R-Nb2O5, uniaxially strained by -1% along [010] by PBEsol → elastic strain energy 1.015 meV atom⁻¹, uniaxial stress σ (positive in tension) -2.280 GPa
β-KrF2 by BEEF-vdW → volume per atom 22.3 Å3/atom
Ba2LaTaO6 (barium lanthanum tantalum oxide) in No. 87 by evGW0@r²SCAN → calculated minimum vertical band gap 5.543 eV
ordered GaTe0.5Se0.5 in No. 187, uniaxially strained by +2.4% along [11-20] by HSE06+D3 (remark: doubtful: two programs disagree under rVV10) → length of lattice vector c 16.54 Å
3R-MoSe2 in R3m, -3% uniaxial strain along [11-20], other dimensions held by rVV10 (remark: without LO-TO splitting) → highest phonon wavenumber at q = 0 (without LO–TO splitting) 332 cm^-1 [measured: MoSe2 (monolayer, P63/mmc): highest zone-centre phonon = 355.1 cm⁻¹ (monolayer, 4 K, near-resonant Raman)]
AgAu2PSe4 in No. 23, pressurized to 1.5 GPa by r2SCAN → calculated minimum vertical band gap 0.815 eV
Ta2Ti3Ir in R-3m by LDA → electronic density of states near the Fermi level (within about 0.2 eV) 0.928 states/eV per atom
KCl in P63/mmc by HSE06 → calculated minimum vertical band gap 5.979 eV [measured: KCl (Fm-3m): band gap = 8.69 eV (ambient conditions)]
Ca2FeCo3Si4 (calcium iron cobalt silicide) in No. 21 by HSE06 → E_form -0.30 eV/atom
Cd2Sc3InO8 (cadmium scandium indium oxide) in No. 166 by r²SCAN+D3(BJ) (remark: without LO-TO splitting) → highest phonon wavenumber at q = 0 (without LO–TO splitting) 636 cm^-1
Fr2TlScCl6 (francium thallium scandium chloride) in No. 225 by r2SCAN (remark: without LO-TO splitting) → highest phonon wavenumber at q = 0 (without LO–TO splitting) 291 cm^-1
HfTe2 in P63mc by LDA → volume per atom 28.1 Å3/atom
CaMgC4 (calcium magnesium carbide) in No. 65 by r2SCAN → a-axis length 5.534 Å, unit cell dimension b 6.301 Å, length of lattice vector c 5.205 Å, crystal density 2.058 g cm⁻³, avg. NN distance r_NN 1.610 Å
ordered MgGe0.5Si0.5P2 in No. 82 by r2SCAN → hole effective mass (harmonic mean over directions) 0.359 m_e
CoSn2I6 (cobalt tin iodide) in No. 12, in the unit cell of CoPb2I6 by r²SCAN+rVV10 → avg. NN distance r_NN 2.945 Å, average distance from the Sn site to its 6 nearest neighbors 3.178 Å
CdGa4Bi4Te (cadmium gallium bismuth telluride) in No. 160 by r2SCAN → a-axis length 4.516 Å, length of lattice vector c 55.53 Å, crystal density 6.881 g cm⁻³, avg. NN distance r_NN 2.747 Å, distance from cadmium to the closest atom in its first coordination shell 2.844 Å, largest Cd–ligand distance in the first coordination shell 2.868 Å
ScZnAlO4 (scandium zinc aluminum oxide) in No. 160 by rVV10 (remark: doubtful) → hole effective mass (harmonic mean over directions) 1.953 m_e
Pd4Ge (palladium germanide) in No. 65 by LDA (remark: doubtful: it includes the strain energy of another functional's geometry) → E_form -0.31 eV/atom
NiSi (nickel silicide) in No. 12 by r2SCAN → electronic density of states near the Fermi level (within about 0.2 eV) 0.382 states/eV per atom, mean Fermi velocity ⟨v_F⟩ 8.002 10⁵ m/s, Drude ħω_p (rms average over x, y and z) 7.435 eV, mean ρ_0 × λ over crystal directions 7.533 10⁻¹⁶ Ω m² [measured: NiSi (Pnma): plasma energy = 3.8 eV (Drude fit to optical constants)]
ordered Hg0.2Cd0.8Se in No. 160 by r2SCAN (remark: doubtful: two programs disagree under PBEsol) → lattice thermal conductivity in the c direction at room temperature 1.324 W m-1 K-1
zircon ScVO4 by LDA → calculated minimum vertical band gap 2.643 eV [measured: optical gap = 3.49 eV (77 K, lowest band of the luminescence excitation spectrum)]
Sr2IrCuC (strontium iridium copper carbide) in No. 123 by r2SCAN → E_form -0.15 eV/atom
HfMnAu4 intermetallic in No. 12, shear strain of +4.5% between the [010] and [100] directions by r2SCAN → avg. NN distance r_NN 2.785 Å, distance from manganese to the closest atom in its first coordination shell 2.760 Å, largest Mn–ligand distance in the first coordination shell 2.943 Å
BeZnS2 (beryllium zinc sulfide) in No. 115 by PBEsol+D3(BJ) → volume per atom 16.2 Å3/atom